{"formula": "C2Hf2N3Ti3", "sg": "R3m", "case": "(0001)-plane biaxial strain: +1.2%", "xc": "r2SCAN", "calculated Eg [eV]": 0.00}
{"formula": "m-LaNbO4", "case": "+3% biaxial strain parallel to (001), zero out-of-plane strain", "xc": "HSE06@PBE", "calculated Eg [eV]": 5.78, "measured": "LaNbO4 (C2/c): optical gap = 4.35 eV (from a fit that allows for excitons, at an unstated temperature, by diffuse reflectance, on a powder)"}
{"formula": "Mo3Se4Te4Ti", "sg": "P3m1", "case": "(0001)-plane biaxial strain: -1%", "xc": "PBE+D3(BJ)", "calculated Eg [eV]": 0.00}
{"formula": "beta-Co", "case": "(111)-layered antiferromagnetic order", "xc": "r2SCAN", "calculated Eg [eV]": 0.00, "measured": "Co (A1, Fm-3m): band gap = 0 eV (metallic, no gap)"}
{"formula": "barium lanthanum niobium oxide Ba2LaNbO6", "sg": "C2/m", "xc": "PW91", "calculated Eg [eV]": 3.09}
{"formula": "lithium manganese fluoride LiMnF3", "sg": "R-3", "xc": "r2SCAN", "calculated Eg [eV]": 3.80}
{"formula": "chalcopyrite CuGaSe2", "case": "under 6 GPa", "xc": "PBEsol", "calculated Eg [eV]": 0.40, "measured": "CuGaSe2 (chalcopyrite, I-42d) at ambient pressure: band gap = 1.68 eV"}
{"formula": "barium fluoride BaF2", "sg": "Fm-3m", "case": "lattice fixed to that of SrF2", "xc": "BLYP", "calculated Eg [eV]": 7.43, "measured": "unstrained BaF2 (cubic fluorite, Fm-3m): band gap = 11.0 eV"}
{"formula": "intermetallic MoAg", "sg": "Cmmm", "case": "+2.4% uniaxial strain parallel to [100]", "xc": "PBE", "calculated Eg [eV]": 0.00}
{"formula": "CHfN4Zr4", "sg": "R-3m", "case": "+4.5% strain along [0001], no Poisson relaxation", "xc": "PBE", "calculated Eg [eV]": 0.00}
{"formula": "intermetallic Ni4FeRu3", "sg": "R-3m", "case": "under 2.5 GPa", "xc": "PBE", "calculated Eg [eV]": 0.00}
{"formula": "Mg2ZnO3", "sg": "I4/mmm", "case": "+0.75% biaxial strain in the (001) plane", "xc": "HSE06", "calculated Eg [eV]": 4.25}
{"formula": "hexagonal Bi2Ge2Te5", "case": "(0001)-plane biaxial strain: -1%", "xc": "HSE06@PBE", "calculated Eg [eV]": 0.99}
{"formula": "H2Li2OS", "sg": "Pm", "xc": "GW (G₀W₀@PBE)", "calculated Eg [eV]": 5.44}
{"formula": "tetragonal O3W", "sg": "P4/ncc", "xc": "r2SCAN", "calculated Eg [eV]": 1.08, "measured": "O3W (γ, monoclinic I): band gap = 2.6 eV (298 K)"}
{"formula": "lanthanum silver copper arsenide La2AgCuAs4", "sg": "P-4m2", "xc": "PBE", "calculated Eg [eV]": 0.00}
{"formula": "Br3Cs2I3Sn2", "sg": "Pmmm", "xc": "HSE06", "calculated Eg [eV]": 0.95, "measured": "Br3Cs2I3Sn2 (alloy, Pm-3m): band gap = 1.56 eV (diffuse reflectance)"}
{"formula": "rubidium cadmium phosphide RbCd4P3", "sg": "R-3m", "xc": "PBEsol", "calculated Eg [eV]": 0.00}
{"formula": "molybdenum tin silicide MoSnSi", "sg": "P3_212", "case": "(0001)-plane biaxial strain: -3%", "xc": "LDA", "calculated Eg [eV]": 0.21}
{"formula": "In3V3N8", "sg": "P-6", "xc": "PBE", "calculated Eg [eV]": 0.17}
{"formula": "HfMoO8TiW", "sg": "Pm", "xc": "PBE", "calculated Eg [eV]": 0.00}
{"formula": "PbCl2", "sg": "Fm-3m", "xc": "RPBE", "calculated Eg [eV]": 3.56, "measured": "PbCl2 (orthorhombic, Pnma): band gap = 4.88 eV (298 K)"}
{"formula": "barium lead ruthenium oxide BaPbRu2O6", "sg": "I-42m", "xc": "PBE", "calculated Eg [eV]": 0.00}
{"formula": "vanadium niobium sulfide VNbS4", "case": "2D form, +2% in-plane biaxial strain", "xc": "PBEsol", "calculated Eg [eV]": 0.00}
{"formula": "magnesium zinc oxide MgZnO2", "sg": "P3m1", "xc": "GW (G₀W₀@PBE)", "calculated Eg [eV]": 3.38, "measured": "Mg0.5Zn0.5O (alloy): band gap = 4.5 eV (film, metastable solid solution)"}
{"formula": "lanthanum yttrium oxide La5YO9", "sg": "P3m1", "xc": "HSE06@PBE", "calculated Eg [eV]": 5.78}
{"formula": "α-Ga4GeO8", "xc": "HSE06@PBE", "calculated Eg [eV]": 4.08}
{"formula": "Mo2SeS3", "case": "sheet, +2.4% uniaxial strain along a shortest lattice vector", "xc": "HSE06@PBE", "calculated Eg [eV]": 2.18}
{"formula": "In4Se3S", "sg": "P3m1", "case": "-2% biaxial strain in the (0001) plane", "xc": "HSE06", "calculated Eg [eV]": 1.57}
{"formula": "InGa5N6", "sg": "Cm", "xc": "PBEsol", "calculated Eg [eV]": 1.24}
{"formula": "CuH2NaO2", "sg": "Pccm", "xc": "HSE06", "calculated Eg [eV]": 1.79}
{"formula": "F2OTi", "sg": "P4/mmm", "case": "under 4.5 GPa", "xc": "GW (G₀W₀@LDA)", "remark": "doubtful: the step to a band edge, which was taken from another method's bands, may not hold here", "calculated Eg [eV]": 4.24, "measured": "F2OTi (cubic, Pm-3m) at ambient pressure: band gap = 2.97 eV (powder, UV-Vis diffuse reflectance)"}